Calculated properties

When fluorite-type NiSi2 is calculated with AM05, the single-crystal elastic constant C44 is 79.45 GPa, the Poisson's ratio (Hill) is 0.350, the polycrystalline longitudinal sound velocity is 6.921 km/s, the polycrystalline transverse sound velocity is 3.328 km/s and the elastic Debye temperature θD is 474.2 K.

We ran r2SCAN on alpha-Ti (P6_3/mmc) and found that its single-crystal elastic constant C13 is 76.50 GPa, its single-crystal elastic constant C33 is 197.9 GPa, its single-crystal elastic constant C44 is 51.02 GPa, its Poisson's ratio (Hill) is 0.308, its polycrystalline longitudinal sound velocity is 6.374 km/s and its polycrystalline transverse sound velocity is 3.356 km/s. When Ti (P63/mmc) is measured, the C13 is 69 GPa (α, hexagonal close-packed, single crystal, 298 K, adiabatic), the C33 is 181 GPa (α (hcp), single crystal, 298 K), the C44 is 46.7 GPa (hexagonal, single crystal, 293 K), the Poisson's ratio is 0.31 (polycrystal, 298 K), the longitudinal speed of sound is 6.05 km/s (iodide titanium crystal bar) and the transverse speed of sound is 3.125 km/s (polycrystal, 295 K).

We ran Stillinger-Weber (force field) on ordered CdS0.8Te0.2 (R3m) ([0001] axis strained uniaxially by -1.5%) and found that its strain energy is 1.814 meV atom⁻¹ and its uniaxial stress σ (positive in tension) is -1.457 GPa.

When Hf3GeO8 (Pmm2) (under 12 GPa) is calculated with HSE06@PBE, the theoretical minimum vertical band gap is 4.017 eV.

When InGa3Al2N6 (Cm) is calculated with HSE06@PBE, the theoretical minimum vertical band gap is 2.853 eV.

We ran PET-OMAD-S (machine-learned potential) on MgGeN2 (P3m1) (remark: without LO-TO splitting) and found that its highest optical phonon frequency at Γ is 816 cm⁻¹.

We ran r2SCAN on LiYCu4 (F-43m) ([110] axis strained uniaxially by -2.25%) and found that its electronic DOS in a window of about ±0.2 eV centered on the Fermi energy is 0.563 states/eV per atom.

We ran PET-MAD-S 1.6+D3(BJ) (machine-learned potential) on AlB7N4P4 (Pmm2) and found that its lowest zone-centre optic mode frequency (negative when imaginary) is -93.99 cm⁻¹.

When CaGe2 (I4/mmm) is calculated with PBE+D3(BJ), the electronic DOS in a window of about ±0.2 eV centered on the Fermi energy is 0.438 states/eV per atom and the Fermi-surface average of vF is 8.648 10⁵ m/s.

When Sr2NbSnO6 (P4/mmm) is calculated with PBE, the cell volume per atom is 13.9 Å3/atom.

We ran PET-MAD-S 1.6+D3(BJ) (machine-learned potential) on GaSc4Al2N7 (I4mm) (+1.5% biaxial strain in the (110) plane) and found that its strain energy is 6.290 meV atom⁻¹ and its direction-averaged in-plane stress σip (positive for tension) is 6.390 GPa.

When wurtzite GaN (P63mc) is calculated with SevenNet-0+D3(BJ) (machine-learned potential), the bulk modulus K is 187 GPa. Experiment gives it a bulk modulus of 210 GPa (wurtzite, Brillouin scattering).

When BaHF (F-43m) is calculated with PW91, the theoretical minimum vertical band gap is 3.888 eV.

We ran PBEsol on Ca3BN3 (P4/mmm) and found that its cell volume per atom is 14.3 Å3/atom. When it is measured, the volume is 14.78 Å³/atom (diffraction).

When ZrSi5C6 (R3) is calculated with GFN1-xTB (tight binding) (remark: doubtful), the reciprocal of the direction-averaged inverse hole effective mass is 3.606 mₑ.

We ran CHGNet 0.3.0 (machine-learned potential) on CoNi2Si6 (I4/mmm) and found that its cell volume per atom is 13.0 Å3/atom.